Simulation summary

Crystal, Space group, Case, Functional, Remark, Result, expt.
Cd4N2Se, Cmcm, using the Ca4N2Se cell parameters, r2SCAN, -, density of states within about 0.4 eV of the Fermi level 0.137 states/eV per atom, -
W3TaS5Se3, Cm, "(100) biaxial strain, ε = +2%", r²SCAN+D3(BJ), -, "density of states within about 0.4 eV of the Fermi level 0.225 states/eV per atom; energy relative to the unstrained cell 12.21 meV/atom; mean in-plane stress, positive in tension 5.048 GPa", -
Ag3CrTe4, Imm2, -, PBEsol, -, density of states within about 0.4 eV of the Fermi level 0.536 states/eV per atom; spin polarisation near the Fermi level 34.38 %; largest spin moment on one atom 2.562 μB; energy relative to the P-43m order 8.869 meV/atom, -
C4H2N2Te4, P21/c, at 4.5 GPa, SG4, -, density of states within about 0.4 eV of the Fermi level 0.311 states/eV per atom, -
Mn3Zn11, Immm, -2% biaxial strain in the (001) plane, PBEsol, -, "density of states within about 0.4 eV of the Fermi level 0.506 states/eV per atom; spin polarisation near the Fermi level -26.30 %; largest spin moment on one atom 3.190 μB; energy relative to the unstrained cell 7.124 meV/atom; mean in-plane stress, positive in tension -4.345 GPa", -
SrCaMgSi7, P-4m2, -, r2SCAN, doubtful, density of states within about 0.4 eV of the Fermi level 0.288 states/eV per atom, -
InFe2Si, P4/mmm, without spin polarization, HSE06, -, density of states within about 0.4 eV of the Fermi level 0.329 states/eV per atom, -
SnZnCu2S4, Ama2, -, PBEsol, -, density of states within about 0.4 eV of the Fermi level 0.301 states/eV per atom; energy relative to the I-4 order 77.65 meV/atom, -
AlRe8Ti3, P3m1, -, LAK, -, density of states within about 0.4 eV of the Fermi level 0.705 states/eV per atom, -
TaNb2MoCo8, P3m1, -, rev-vdW-DF2, -, density of states within about 0.4 eV of the Fermi level 1.516 states/eV per atom; spin polarisation near the Fermi level -2.87 %; largest spin moment on one atom 0.276 μB, -
Cr2B, Fddd, -, r2SCAN, -, density of states within about 0.4 eV of the Fermi level 0.753 states/eV per atom, -
Ni12PtFe3, P4/mmm, -, r2SCAN, -, density of states within about 0.4 eV of the Fermi level 0.766 states/eV per atom; spin polarisation near the Fermi level -59.15 %; shear modulus (Hill average) 99.61 GPa; Young's modulus (Hill average) 258.4 GPa; elastic constant C11 294.1 GPa; elastic constant C12 175.0 GPa, -
FeO, P63/mmc, up-up-down spin configuration, PBEsol, -, density of states within about 0.4 eV of the Fermi level 1.036 states/eV per atom; spin polarisation near the Fermi level -22.44 %; largest spin moment on one atom 3.392 μB, "FeO (Fm-3m): ordered moment = 4.03 μB (for Fe, for the composition Fe₀.₉₉O, at 8 K, by neutron diffraction, on a powder)"
CeCoAl4, Cmcm, -, PBEsol, -, density of states within about 0.4 eV of the Fermi level 1.286 states/eV per atom, -
Zr5Se6Te4, P-3m1, +0.5% biaxial strain in the (0001) plane, HSE12s+SOC, -, density of states within about 0.4 eV of the Fermi level 0.193 states/eV per atom, -
Ag3ZnCd6Sr, Amm2, -, PBEsol, -, density of states within about 0.4 eV of the Fermi level 0.397 states/eV per atom, -
SnGa2Co3Ge, C2/c, FM state, r²SCAN+rVV10, -, density of states within about 0.4 eV of the Fermi level 0.429 states/eV per atom; spin polarisation near the Fermi level -8.91 %; largest spin moment on one atom 0.895 μB, -
VSe2, P63mc, using the TaSe2 cell parameters, r²SCAN+D3(BJ), -, density of states within about 0.4 eV of the Fermi level 0.255 states/eV per atom; spin polarisation near the Fermi level 52.50 %; largest spin moment on one atom 1.162 μB, -
ordered Hf0.5Zr0.5SeTe, P-3m1, "(0001) biaxial strain, ε = +0.5%", rev-vdW-DF2, -, "density of states within about 0.4 eV of the Fermi level 0.267 states/eV per atom; energy relative to the unstrained cell 0.448 meV/atom; mean in-plane stress, positive in tension 0.510 GPa", -
PtSn2VSe8, P3m1, uniaxially strained by +0.8% along [0001], r²SCAN+rVV10, -, density of states within about 0.4 eV of the Fermi level 0.283 states/eV per atom; spin polarisation near the Fermi level 68.35 %; largest spin moment on one atom 1.685 μB, -
Mg3Ni6V2Ta, Cmmm, -, PBEsol, -, density of states within about 0.4 eV of the Fermi level 0.776 states/eV per atom; shear modulus (Hill average) 59.59 GPa; Young's modulus (Hill average) 156.0 GPa; Poisson's ratio (Hill average) 0.309; longitudinal speed of sound in a polycrystal 5.333 km/s; transverse speed of sound in a polycrystal 2.802 km/s, -
Ti3MoSe8, P-3m1, -, BEEF-vdW, -, density of states within about 0.4 eV of the Fermi level 0.451 states/eV per atom, -
Sn6S5, C2/m, uniaxially strained by -0.8% along [001], r2SCAN, -, "density of states within about 0.4 eV of the Fermi level 0.260 states/eV per atom; energy relative to the unstrained cell 0.135 meV/atom; uniaxial stress, positive in tension -0.249 GPa", -
LiNiS2, C2/m, at 6 GPa, r2SCAN, -, density of states within about 0.4 eV of the Fermi level 0.601 states/eV per atom, -
In2Pd, I4/mcm, -, LDA (VWN)+SOC, -, density of states within about 0.4 eV of the Fermi level 0.401 states/eV per atom, -
AuMn3Ti2, P63/mmc, -, AM05, -, density of states within about 0.4 eV of the Fermi level 1.024 states/eV per atom, -
In4HgSe3, P2/c, on the lattice of In4HgTe3, LDA, -, density of states within about 0.4 eV of the Fermi level 0.360 states/eV per atom, -
Zr4C2NO, Cmmm, -, BEEF-vdW, -, density of states within about 0.4 eV of the Fermi level 0.290 states/eV per atom, -
Cu5Ir3Ti8, P4mm, -, HSE06, -, density of states within about 0.4 eV of the Fermi level 0.551 states/eV per atom, -
CoTaSe5, Cmcm, -, HSE06, -, density of states within about 0.4 eV of the Fermi level 0.333 states/eV per atom, -
IrNi3Pt6Al2, P3m1, -, AM05, -, density of states within about 0.4 eV of the Fermi level 1.197 states/eV per atom, -
ordered Pt2CuIn0.5Ga0.5, P4/mmm, -, PBEsol, -, density of states within about 0.4 eV of the Fermi level 0.292 states/eV per atom, -